Computed values

According to optB86b-vdW, VCdInBr₆ (space group P312) (same cell size and shape as InMnVBr₆) has a magnetic moment of 0.23 μ_B/atom.
According to LDA, ordered Mg₀.₂₅Cd₀.₂₅Zn₀.₅S (space group R3m) has an incompressibility of 79 GPa.
According to PET-OMat-S (machine-learned potential), Zn₂NiCo (space group P4/mmm) (remark: without LO-TO splitting) has a highest Γ-point phonon frequency of 274 cm^-1.
At the HISS level, ScMnNiPt (space group F-43m) shows a magnetic moment of 1.50 μ_B/atom.
According to EV93, YLaRbKTe₂S₂ (space group P2/m) has an average high-frequency dielectric constant of 5.043 and a static refractive index n(0) averaged over directions of 2.246.
According to GGA-PBEsol, ordered Cd₀.₅Zn₀.₅Al₀.₅In₁.₅O₄ (space group R3m) (remark: doubtful: the cell and its end members may not have kept one structure) has a CdZnIn₄O₈–CdZnAl₄O₈ mixing energy (R3m endmembers as reference) of 61.86 meV atom⁻¹.
According to HSE06, Ca3GaO (space group Pm-3m) (-1.6% biaxial strain in the (001) plane) (remark: without LO-TO splitting) has a highest Γ-point phonon frequency of 323 cm^-1.
At the r2SCAN+SOC level, HfTiNbGe (space group P4mm) shows a V/N of 17.7 Å³/atom.
At the MS2 level, Ag₂Cu₂Ca (space group I4/mmm) (remark: doubtful: it includes the strain energy of another functional's geometry) shows an E_form of -0.01 eV/atom.
According to OFR2, HfTiSe2Te2 (space group Pm) (+1% biaxial strain in the (100) plane) has a density of states N(E) averaged over approximately EF ± 0.2 eV of 0.302 states/eV per atom.
According to GGA-PBEsol, CMo₂ (space group P3̄m1) has a density of states N(E) averaged over approximately EF ± 0.2 eV of 0.480 states/eV per atom and a mean Fermi speed of 6.301 10⁵ m/s.
At the GGA-PBEsol level, Li2Ga2SeTe3 (space group C2) shows a calculated VBM–CBM gap of 1.76 eV.
According to r²SCAN, ZrV2Nb3 (space group Imm2) has an E_form of 0.12 eV/atom.
According to SevenNet-0 (machine-learned potential), In₃Al₂Ga₂P₇ (space group Imm2) has an E_form of -0.39 eV/atom.
At the HISS level, Fe3Pt6Mn2Ni (space group C2/m) (remark: not the ground state; doubtful: the cell isn't fully relaxed) shows a density of states N(E) averaged over approximately EF ± 0.4 eV of 0.215 states/eV per atom, a spin polarisation of the electronic states near the Fermi level of -12.45 %, a maximum spin magnetic moment on a single atom of 4.417 μB and a FePt₂Ni–FePt₂Mn mixing energy (Cmmm endmembers as reference) of -20.12 meV atom⁻¹.
At the GGA-PBEsol level, M-type LuTaO4 (space group C2/c) shows a lowest zone-center optical phonon frequency (negative if imaginary) of 102.4 cm^-1, a directionally averaged lattice thermal conductivity κL at 300 K of 5.470 W/(m K) and an isotropic average of the lattice thermal conductivity tensor at 300 K in the absence of isotopic disorder of 5.472 W/(m K).
According to SCAN, AlRuSc₂ (space group P4/mmm) (under an applied pressure of 1.5 GPa) has a calculated VBM–CBM gap of 0.00 eV.
According to GGA-PBEsol, ordered Sn₀.₅Ge₁.₅C (space group P3m1) (under an applied pressure of 2.5 GPa) has a lowest zone-center optical phonon frequency (negative if imaginary) of 63.35 cm^-1.
Measurements on unstrained BiLaBa2O6 (monoclinic double perovskite, C2/m) find an optical gap of 1.77 eV (powder, diffuse reflectance). At the GGA-PBEsol level, BiLaBa₂O₆ (space group C2/m) (-3% strain applied along the [010] axis) shows a calculated VBM–CBM gap of 2.07 eV.
According to HSE06, ordered EuRh₂As₀.₅P₁.₅ (space group Amm2) (remark: doubtful: the cell isn't fully relaxed) has a calculated VBM–CBM gap of 0.00 eV.
According to PET-OMat-S (machine-learned potential), LiRbSe (space group P4/nmm) has a directionally averaged lattice thermal conductivity κL at 300 K of 1.538 W/(m K), a κ_lat ⊥ c at 300 K of 1.835 W/(m K), a lattice contribution to the c-axis thermal conductivity at 300 K of 0.946 W/(m K) and an isotropic average of the lattice thermal conductivity tensor at 300 K in the absence of isotopic disorder of 1.563 W/(m K).
At the PET-MAD-S 1.6 (machine-learned potential) level, SnThNa₂S₄ (space group P2/m) shows an E_form of -1.55 eV/atom.
At the GW (G0W0@r2SCAN) level, Cd3ZnS3Te (space group R3m) shows a calculated minimum direct band gap of 1.848 eV.
In the lab, unstrained LaH2 (Fm-3m) shows a band gap of 0 eV (metallic, no gap). At the HSE06 level, fluorite-type lanthanum dihydride (under biaxial strain of +3% in the (110) plane) shows a calculated VBM–CBM gap of 0.00 eV.